First-principles data

formula; symmetry; observed; method; result
bismuthinite (Bi2S3); -; bulk modulus 36.6 GPa (pressure-volume equation of state); r2SCAN+rVV10; "theoretical derivative of the smallest direct gap with respect to ln V 1.78 eV; bulk modulus 33.7 GPa"
C10H11Cl5N2Re; P21/m; -; r2SCAN+rVV10; cell volume per atom 12 Å³ per atom
RhSn; P63/mmc; -; r2SCAN meta-GGA; heat of formation -0.5 eV atom⁻¹
RbLu(SeO3)2; P63mc; -; r2SCAN with spin–orbit coupling; "valence-band spin splitting Δv 0.00 meV; spin-splitting energy ΔE (CB) 37 meV"
TiMoAuAl; Pmmm; -; r2SCAN meta-GGA; "ε2^inter(0.5 eV) 50; ε2^inter(0.75 eV) 36; ε2^inter(1 eV) 39; ε2^inter(1.25 eV) 47; ε2^inter(1.5 eV) 36; ε2^inter(2 eV) 18"
Ca2Al3Si; R-3m; -; r2SCAN meta-GGA; "spectral width of the hyperbolic regime 0.00 eV; avg. Im ε_inter for λ from 800 to 2500 nm 34"
KAcTiO4; P4/nmm; -; r2SCAN meta-GGA; effective hole mass parallel to the ab plane 5.3 m0
TaW; P21/m; -; r2SCAN meta-GGA; bulk elastic modulus 256 GPa